crystal  space group  case  observed  method  result
HfGeTi2O8  #25  -3% biaxial strain in (001), no Poisson relaxation  -  rVV10  mean electron effective mass 0.56 electron masses
P  -  freestanding sheet  -  PBEsol+D3(BJ)  mean in-plane Young's modulus of the sheet 56.41 N/m
Cu2ScN2I  #119  -  -  DFT (PBEsol)  volume 14.0 Å³ per atom
cubic WO3  -  +1.5% biaxial strain parallel to (110)  unstrained WO3 (P21/c): volume = 13.22 Å³/atom (diffraction)  r2SCAN meta-GGA  volume 14.0 Å³ per atom
InGaAl2O6  R3  at 6 GPa  -  HSE06@PBE  computed band gap 4.90 eV
MnFeCoNi  #25  +1.6% uniaxial deformation along [100]  -  MACE-MPA-0 (machine-learned potential)  volume 11.6 Å³ per atom
spinel ZnIn2O4  #227  +1.2% uniaxial deformation along [001]  -  WC  computed smallest direct gap 1.188 eV
ordered Ga0.5In0.5P0.5Sb0.5  #25  +2% biaxial strain in (001), no Poisson relaxation  -  PET-OMAD-S (machine-learned potential)  lowest optical phonon at the zone centre (negative if imaginary) 59.85 cm⁻¹
Li4CuCoO4  #10  -  -  r2SCAN+rVV10  net magnetic moment 0.33 μB per atom
Li2SrNb2Se7  #139  -  -  MACE-MPA-0 (machine-learned potential)  volume 23.1 Å³ per atom
Bi2PbSnO6  #148  -  -  DFT (PBE)  bulk modulus 61 GPa
MoSeTe  -  freestanding sheet, uniaxial strain of +1.5% in the sheet plane, transverse to the shortest primitive vector  -  Stillinger-Weber (force field)  energy relative to the unstrained cell 2.105 meV/atom; uniaxial stress, positive in tension 1.312 N/m
Zn2As2O7  #12  -  -  HSE06@PBE  computed smallest direct gap 3.961 eV
beta-Sn  I41/amd  -  -  PBE+D3(BJ)  density of states within about 0.2 eV of the Fermi level 0.469 states/eV per atom; mean Fermi velocity 12.87 10⁵ m/s
Hf2ZrCAs  R3m  -  -  TPSS  computed band gap 0.00 eV
SnReSe4  P-3m1  at 0.5 GPa  -  rev-vdW-DF2  volume 22.9 Å³ per atom